{"formula": "calcium indium telluride CaIn2Te4", "sg": "I-4, tetragonal", "xc": "AM05", "Debye temperature ΘD from the average sound velocity [K]": 117.6}
{"formula": "GeTaCSn", "sg": "P3m1", "xc": "SevenNet-l3i5 (machine-learned potential)", "remark": "doubtful: it relaxed to a cell whose proportions differ from the given one's by over 8%", "average volume per atom [A^3/atom]": 18.9}
{"formula": "Si2CGe", "sg": "R3m", "case": "-1.6% biaxial strain in the (0001) plane", "xc": "PBE", "strain along the (0001) plane normal [%]": 1.345}
{"formula": "3R-MoSSe", "sg": "R3m", "case": "+1% uniaxial strain along [11-20]", "xc": "HSE06@PBE", "computed bandgap [eV]": 1.09, "measured": "MoSSe (P3m1): band gap 1.96 eV (film, 1 layer, 13 K, scanning tunnelling spectroscopy)"}
{"formula": "CdSO4", "sg": "Cmcm", "xc": "r²SCAN+rVV10", "remark": "doubtful: it includes the strain energy of another functional's geometry", "ΔHf [eV/atom]": -1.63, "measured": "CdSO4 (Pmn21): formation enthalpy -926.17 kJ/mol (298 K)"}
{"formula": "platinum palladium fluoride PtPdF8", "sg": "C2, monoclinic", "xc": "PBE", "remark": "doubtful", "static relative permittivity": 7.4}
{"formula": "PtTa4C4Sn", "sg": "P3m1, trigonal", "xc": "PET-OMat-S (machine-learned potential)", "average volume per atom [A^3/atom]": 16.0}
{"formula": "barium tin titanium oxide BaSnTi2O6", "sg": "Amm2, orthorhombic", "xc": "PBEsol", "computed Eg^dir [eV]": 1.958}
{"formula": "manganite (HMnO2)", "xc": "WC", "net magnetization [μB/atom]": 0.00}
{"formula": "LiCrC2O6", "sg": "R32", "xc": "PET-OMat-S (machine-learned potential)", "elastic constant C11 [GPa]": 146.8, "elastic constant C12 [GPa]": 43.56, "elastic constant C13 [GPa]": 18.93, "elastic constant C33 [GPa]": 118.0, "elastic constant C44 [GPa]": -7.15}
{"formula": "In2SeS", "sg": "Cm", "xc": "PBEsol+D3(BJ)", "average volume per atom [A^3/atom]": 26.5}
{"formula": "Nb3W2Mo intermetallic", "sg": "P3m1, trigonal", "case": "+0.8% uniaxial deformation along [11-20]", "xc": "PBE", "a-axis length [Å]": 4.569, "lattice parameter c [Å]": 5.591, "ρ_calc [g/cm³]": 12.13, "nearest-neighbor distance averaged over all atoms [Å]": 2.778, "minimum distance from W to its nearest neighbors [Å]": 2.774, "largest W–ligand distance in the first coordination shell [Å]": 2.817}
{"formula": "monoclinic AlGaO3", "xc": "PBEsol", "effective mass of electrons [m₀]": 0.31}
{"formula": "PbSnBi2 intermetallic", "sg": "P-6m2, hexagonal", "xc": "LDA", "average volume per atom [A^3/atom]": 37.7}
{"formula": "Cd3SeTe2", "sg": "P3m1, trigonal", "case": "P3m1-type order, 33% pairs of dissimilar atoms", "xc": "LDA", "average volume per atom [A^3/atom]": 30.6}
{"formula": "B2 OsHf", "case": "under biaxial strain of +2% in the (111) plane, other dimensions fixed", "xc": "PBE", "nearest-neighbor distance averaged over all atoms [Å]": 2.818, "minimum distance from Os to its nearest neighbors [Å]": 2.818, "largest Os–ligand distance in the first coordination shell [Å]": 2.869}
{"formula": "TaW3 intermetallic", "sg": "Ama2, orthorhombic", "case": "+2.25% uniaxial deformation along [001]", "xc": "PBEsol", "N(E) within ~0.2 eV of EF [states/eV per atom]": 0.645}
{"formula": "rock-salt InSe", "case": "under an applied pressure of 1 GPa", "xc": "PBE+SOC", "N(E) within ~0.2 eV of EF [states/eV per atom]": 0.522}
{"formula": "Ge5C3", "sg": "P-43m, cubic", "case": "+2% uniaxial deformation along [001]", "xc": "r²SCAN", "remark": "without LO-TO splitting", "highest-frequency Γ mode without LO–TO splitting [cm^-1]": 610}
{"formula": "P2Se3", "case": "sheet", "xc": "PBE", "remark": "doubtful: it relaxed to a cell whose proportions differ from the given one's by over 8%", "effective mass of electrons [m₀]": 1.23}
{"formula": "PbSiC2", "sg": "P-6m2, hexagonal", "xc": "LDA", "ΔHf [eV/atom]": 1.57}
{"formula": "hafnium chromium oxide HfCrO2", "sg": "P321, trigonal", "xc": "PBEsol", "ΔHf [eV/atom]": -2.03}
{"formula": "TaCoW2 intermetallic", "sg": "F-43m, cubic", "case": "+2% (001) biaxial strain", "xc": "SevenNet-0 (machine-learned potential)", "remark": "not the ground state", "energy difference ΔE with respect to the unstrained lattice [meV atom⁻¹]": 5.476, "average in-plane normal stress (+ tensile, − compressive) [GPa]": 2.824}
{"formula": "Ge5SnN8", "sg": "Pm", "xc": "vdW-DF-C09", "effective mass of electrons [m₀]": 0.21}
{"formula": "lanthanum iron arsenide La4Fe5As8", "sg": "Amm2, orthorhombic", "xc": "PBE", "net magnetization [μB/atom]": 0.14}
{"formula": "cadmium manganese selenide CdMnSe2", "sg": "Pm, monoclinic", "case": "+2% (100) biaxial strain", "xc": "PBE0", "computed bandgap [eV]": 2.78}
{"formula": "TiCr3Al2C2", "sg": "P3m1", "xc": "PBEsol", "average volume per atom [A^3/atom]": 11.4}
{"formula": "zinc-blende SiC", "case": "+2% (001) biaxial strain", "xc": "PBE", "remark": "without LO-TO splitting", "highest-frequency Γ mode without LO–TO splitting [cm^-1]": 754, "measured": "unstrained SiC (3C (zinc blende), F-43m): highest zone-centre phonon 797.5 cm⁻¹ (292 K, FTIR reflectance)"}
{"formula": "zinc-blende InAs", "case": "+2.4% (111) biaxial strain", "xc": "PBE", "minimum optical phonon frequency ω_min at the Γ point (imaginary modes negative) [cm^-1]": 189.4}
{"formula": "zirconium sulfide ZrS2", "sg": "Fm-3m, cubic", "xc": "PET-OMat-S (machine-learned potential)", "average volume per atom [A^3/atom]": 20.5}
{"formula": "vanadium tantalum carbide VTaC2", "sg": "P-6, hexagonal", "case": "under an applied pressure of 15 GPa", "xc": "PET-MAD-S 1.6 (machine-learned potential)", "remark": "doubtful: it relaxed to a cell whose proportions differ from the given one's by over 8%", "average volume per atom [A^3/atom]": 10.3}
{"formula": "La2RuAlO6", "sg": "P4/mmm", "xc": "AM05", "N(E) within ~0.2 eV of EF [states/eV per atom]": 0.280}